Ga3B3As4Sb2 (P3m1, trigonal)
functional: hybrid DFT (HSE06)
computed E_gap: 0.6 eV

Lu2S3 (Pnma), +2% uniaxial strain along [001], other dimensions held
functional: hybrid DFT (HSE06)
computed E_gap: 1.6 eV
experiment: unstrained Lu2S3 (corundum, R-3c): band gap = 3.18 eV

In2PAs (Pm, monoclinic), ε_biax = +1% in the (100) plane
functional: DFT (r2SCAN)
computed E_gap: 0.4 eV

Hg2Zn3S2Se3 (Imm2, orthorhombic)
functional: B3LYP
computed E_gap: 1.1 eV

ScHOSe (P21/m, monoclinic)
functional: WC
computed E_gap: 1.3 eV

BaPd2P2 (C2/m, monoclinic), P = 3 GPa
functional: hybrid DFT (HSE06)
computed E_gap: 0.0 eV

BaZn2As2 (P-3m1, trigonal), ε_biax = +1% in the (0001) plane
functional: r2SCAN-L
computed E_gap: 0.3 eV
experiment: unstrained BaZn2As2 (tetragonal ThCr2Si2-type (beta), I4/mmm): band gap = 0.23 eV (ceramic, four-probe dc conductivity)

Ta2SnO6 (C2/c), -4.5% biaxial strain in the (010) plane, other dimensions held
functional: DFT (PBEsol)
computed E_gap: 1.8 eV

Cd3HgS4 (Amm2, orthorhombic), ε_biax = +0.75% in the (010) plane
functional: DD-PBE0
computed E_gap: 1.6 eV

InBiS (C2/m, monoclinic)
functional: MS1
computed E_gap: 0.6 eV

C6H8N8O8 (C2/m, monoclinic), P = 1.5 GPa
functional: DD-PBE0
computed E_gap: 2.5 eV

Sc6AsN5 (P31m, trigonal)
functional: DFT (PBEsol)
computed E_gap: 1.7 eV

HfTiSnS6 (R-3)
functional: PBE0
computed E_gap: 1.7 eV

C22Br14 (C2/m)
functional: HSE06+D3
computed E_gap: 2.7 eV

SnSi3S8 (C2), on the lattice of SnSi3Se8
functional: PBE0
computed E_gap: 4.2 eV

Ag6Bi2SC4O16 (Fd-3, cubic)
functional: hybrid DFT (HSE06)
computed E_gap: 0.0 eV

C5H4N2O3S2 (P-1), at 1 GPa
functional: rVV10
remark: doubtful: the cell may not be fully relaxed
computed E_gap: 2.0 eV

Pd4CuIn5 (P3m1), -2% biaxial strain in the (0001) plane
functional: mBEEF
computed E_gap: 0.0 eV

InAl4BAs6 (Cm, monoclinic), with the lattice vectors of InAl4BP6
functional: DFT (LDA)
computed E_gap: 0.4 eV

WAs2 (C2/m, monoclinic), ε_biax = -1.2% in the (100) plane
functional: hybrid DFT (HSE06)
computed E_gap: 0.0 eV

Bi2Te3 (P-3m1), -1% biaxial strain in the (0001) plane
functional: PBEsol+D3(BJ)
computed E_gap: 0.6 eV
experiment: unstrained Bi2Te3 (R-3m): band gap = 0.15 eV (0 K)

LiNbO2 (P63/mmc, hexagonal), +1.5% [1-100] uniaxial strain
functional: DFT (r2SCAN)
computed E_gap: 1.7 eV

TlPbIBr2 (Cmc21, orthorhombic), with the lattice vectors of CsPbIBr2
functional: revTPSS
computed E_gap: 2.8 eV

HfCo4Al5 (P4/mmm, tetragonal)
functional: hybrid DFT (HSE06)
computed E_gap: 0.0 eV

A15 Nb3Ge (Pm-3n), -1.5% biaxial strain in the (111) plane
functional: hybrid DFT (HSE06)
computed E_gap: 0.0 eV
experiment: unstrained Nb3Ge (Pm-3n): band gap = 0 eV (a metal, no gap)

Ti2Nb2IrCu (P4/mmm), on the lattice of Zr2Ti2IrCu
functional: hybrid DFT (HSE06)
computed E_gap: 0.0 eV

Ge2Sn3ZnO6 (P4mm, tetragonal)
functional: GW (G₀W₀@r2SCAN)
computed E_gap: 1.4 eV

RhPdNi2Ge2 (P4mm, tetragonal), +1.5% [100] uniaxial strain
functional: vdW-DF-cx
computed E_gap: 0.0 eV

VNi2Ge (I4/mmm)
functional: DFT (r2SCAN)
computed E_gap: 0.0 eV

NiZr4N5 (I4/m, tetragonal)
functional: DFT (PBEsol)
computed E_gap: 0.0 eV

PuTl3 (Pm-3m, cubic), ε_biax = +1.5% in the (111) plane
functional: DFT (LDA)
computed E_gap: 0.0 eV

SrPtF6 (Fm-3m, cubic), ε_biax = +4.5% in the (001) plane
functional: DFT (LDA)
computed E_gap: 2.4 eV